DFT results

Formula  Space group  Case  Method  Magnetic moment per atom [μ_B/atom]  observed
Fe2Pt3Co3  Cmmm  at p = 20 GPa  PW91  1.38  -
Co3Ni5B4  Amm2  -3% biaxial strain in the (001) plane, other dimensions held  PBE  0.15  -
VGe3  Pm-3n  -  PBEsol  0.40  -
Fe3S4  Fd-3m  -  PBE  0.28  saturation moment per atom 0.4843 μB (powder, 10 K, magnetometry)